{"compound": "Ag1 Co1 Cs1 Te2", "space_group": "Cccm, No. 66", "method": "r2SCAN+rVV10", "volume [Å³/atom]": 30.7}
{"compound": "Al2 Mg1 P2", "space_group": "R-3m, No. 166", "method": "DFT (r2SCAN)", "heat of formation [eV/atom]": -0.56}
{"compound": "La2FeIrO6", "space_group": "P21/c", "method": "r2SCAN+U", "volume [Å³/atom]": 12.5}
{"compound": "Fe1 N1 Ti2", "space_group": "P6_3/mmc, No. 194", "method": "DFT (r2SCAN)", "magnetization M [μB/atom]": 0.28}
{"compound": "B2 Mo1 W3", "space_group": "Fmm2, No. 42", "method": "DFT (r2SCAN)", "heat of formation [eV/atom]": -0.28}
{"compound": "BaAcMnFeO6", "space_group": "F-43m", "system": "double counting: following, kelvin: 600", "method": "PBEsol+DMFT at 600 K, paramagnetic", "calculated paramagnetic-phase band gap from dynamical mean-field theory [eV]": 1.6, "largest long-lived local moment of the paramagnet along a single axis from dynamical mean-field theory [Bohr magnetons]": 4.6, "largest equal-time local moment along one axis in DMFT [Bohr magnetons]": 4.62}
{"compound": "alpha-RbN3", "method": "hybrid DFT (HSE06)", "calculated E_g [eV]": 5.60}
{"compound": "Al1 O4 Sb1", "space_group": "P2/c, No. 13", "method": "DFT-PBE", "volume [Å³/atom]": 10.4}
{"compound": "Ruddlesden-Popper Sr2TiO4", "method": "DFT-PBE", "volume [Å³/atom]": 13.9, "experimental value": "volume = 13.58 Å³/atom (diffraction)"}
{"compound": "Na2 Ni1 P1", "space_group": "P4/nmm, No. 129", "method": "DFT (r2SCAN)", "volume [Å³/atom]": 21.5}
{"compound": "Ir2 S3", "space_group": "R-3c, No. 167", "method": "DFT (r2SCAN)", "heat of formation [eV/atom]": -0.51, "experimental value": "Ir2 S3 (Pbcn): formation enthalpy = -234 kJ/mol"}
{"compound": "Mn1 Os2 Si1", "space_group": "Fm-3m, No. 225", "method": "DFT-PBE", "heat of formation [eV/atom]": -0.21}
{"compound": "O3 Ra1 Rh1", "space_group": "P6_3/mmc, No. 194", "method": "PBEsol, harmonic", "lowest non-acoustic phonon frequency at Γ using the PBEsol functional (negative values denote imaginary modes) [cm-1]": -9, "PBEsol maximum zone-center phonon frequency without the nonanalytic term [cm-1]": 620, "min ω_ph(q) over cell-doubling q (PBEsol, < 0 if imaginary) [cm-1]": -30, "GGA-PBEsol frequency of the leading phonon instability (negative, 0 if absent) [cm-1]": -30, "ω_max (PBEsol phonons) [cm-1]": 626}
{"compound": "CaBe2Ge2-type UCo2P2", "method": "DFT (r2SCAN)", "ρ_calc [g/cc]": 9.97, "crystal binding energy relative to isolated atoms [eV/atom]": 5.23, "density of states at the Fermi energy [per eV per atom]": 0.43}
{"compound": "bandylite (CuH4BO4Cl)", "method": "r2SCAN+rVV10", "remark": "the magnetic order is undecided", "largest atom-resolved magnetic moment [Bohr magnetons]": 0.74, "μ_0M [T]": 0.00, "energy by which FM order is favored over the best competing order [meV per magnetic atom]": 0.0}
{"compound": "Ca1 La1 O13 Si3 Y3", "space_group": "P6_3, No. 173", "method": "DFT (r2SCAN)", "ρ_calc [g/cc]": 4.65, "crystal binding energy relative to isolated atoms [eV/atom]": 6.87}
{"compound": "In1 Li1 Pb2", "space_group": "P2/m, No. 10", "method": "DFT (r2SCAN)", "heat of formation [eV/atom]": -0.13}
{"compound": "Fe1 Ni1 O6 Re1", "space_group": "P-42_1m, No. 113", "method": "r2SCAN+U", "maximum spin polarization of the current over all directions [%]": 0.0, "max. AM spin splitting [eV]": 0.00, "mean altermagnetic band splitting [eV]": 0.000, "altermagnetic (AM) stabilisation energy ΔE = min(E_non-AM) − min(E_AM) [meV per magnetic atom]": -0.6}
{"compound": "Cl1 F1 H1 K1", "space_group": "Ima2, No. 46", "method": "DFT (r2SCAN)", "ρ_calc [g/cc]": 2.02, "energy relative to competing phases [meV per atom]": 16, "crystal binding energy relative to isolated atoms [eV/atom]": 3.28}
{"compound": "Al2 Na2 O7 Sb2", "space_group": "P321, No. 150", "method": "DFT-PBE", "heat of formation [eV/atom]": -2.08}
{"compound": "Be1 Ca1 H4", "space_group": "Cmcm, No. 63", "method": "hybrid DFT (HSE06)", "calculated direct gap E_g^dir [eV]": 5.15}
{"compound": "O3 W1", "space_group": "R-3c, No. 167", "method": "DFT (r2SCAN)", "volume [Å³/atom]": 13.1, "experimental value": "O3 W1 (P21/c): volume = 13.24 Å³/atom (diffraction)"}
{"compound": "Mn2SiO4 olivine", "method": "DFT (r2SCAN)", "largest atom-resolved magnetic moment [Bohr magnetons]": 4.21, "μ_0M [T]": 0.00, "energy by which FM order is favored over the best competing order [meV per magnetic atom]": -38, "experimental value": "ordered moment = 5 μB (orthorhombic, for Mn, 4.2 K)"}
{"compound": "Co5 N1", "space_group": "I4/m, No. 87", "system": "double counting: fixed, kelvin: 600", "method": "PBEsol+DMFT at 600 K with a fixed double counting, paramagnetic", "calculated paramagnetic-phase band gap from dynamical mean-field theory [eV]": 0.0, "DMFT quasiparticle mass enhancement m*/m_b": 2.0, "γ_DMFT per f.u. [mJ/(mol K²)]": 62.6, "largest long-lived local moment of the paramagnet along a single axis from dynamical mean-field theory [Bohr magnetons]": 0.7, "largest equal-time local moment along one axis in DMFT [Bohr magnetons]": 1.62}
{"compound": "Cl5 O2 S2", "space_group": "R3, No. 146", "system": "nonmagnetic calculation", "method": "r2SCAN+D4", "ρ_calc [g/cc]": 2.07}
{"compound": "CdMnV2O6", "space_group": "Pmma", "method": "PBE+U", "ρ_calc [g/cc]": 3.78}
{"compound": "Br2 Cu1 O2 Sr2", "space_group": "I4/mmm, No. 139", "method": "r2SCAN+rVV10", "shear modulus μ [GPa]": 32, "modulus of elasticity [GPa]": 78}
{"compound": "K2TiF6", "space_group": "Fm-3m", "method": "hybrid DFT (HSE06)", "volume [Å³/atom]": 16.7, "experimental value": "K2TiF6 (P-3m1): volume = 14.63 Å³/atom (diffraction)"}
{"compound": "Ba1 Ir2 Mg2", "space_group": "I4/mmm, No. 139", "method": "DFT (r2SCAN)", "magnetization M [μB/atom]": 0.00}
{"compound": "inverse Heusler Mn2CoSb", "method": "DFT-PBE", "volume [Å³/atom]": 13.4}
{"compound": "Hf3 Nb6 Se1", "space_group": "Cmcm, No. 63", "method": "DFT (r2SCAN)", "volume [Å³/atom]": 19.0}
{"compound": "Be2 Ir1 V1", "space_group": "F-43m, No. 216", "method": "DFT (r2SCAN)", "volume [Å³/atom]": 11.2}